Simulation summary

HfZr2S6 [P-31m] by rVV10 -> volume 23.0 Å³ per atom
GaAl2N3 [I4/mmm], at 20 GPa by r2SCAN -> volume 8.1 Å³ per atom
Ta$_2$TiSi$_2$C$_5$ [P3m1] by r²SCAN+SOC -> volume 12.4 Å³ per atom
full-Heusler TiPd$_2$Sn by WC -> volume 16.3 Å³ per atom
hexagonal iron monogermanide, uniaxial [1-100] strain of -3.6% by PBEsol -> volume 13.6 Å³ per atom [observed: unstrained FeGe (P213): volume 12.89 Å³/atom (diffraction)]
calcium silicon nitride [Cmce] by r2SCAN -> volume 12.5 Å³ per atom [observed: CaSiN2 (Pbca): volume 12.11 Å³/atom (150 K, diffraction)]
sphalerite-type cadmium(II) selenide, uniaxial [110] strain of -1% by Stillinger-Weber (force field) -> volume 27.5 Å³ per atom [observed: unstrained CdSe (P63mc): volume 28.05 Å³/atom (diffraction)]
Nb$_3$As [Pm-3n] by r2SCAN -> volume 16.8 Å³ per atom [observed: Nb3As (P42/n): volume 17.22 Å³/atom (diffraction)]
MgZn2Se2Te [Cm] by HSE06 -> volume 26.3 Å³ per atom
Ta2NbRuN4 [Pmm2] by HSEsol -> volume 10.4 Å³ per atom
MgCu$_2$In$_2$S$_5$ [Cm], under biaxial strain of +1.5% in the (010) plane by HSE03 -> volume 22.3 Å³ per atom
InGa2Al3As4Sb2 [Cm], +1.5% uniaxial strain along [100] by HISS -> volume 25.6 Å³ per atom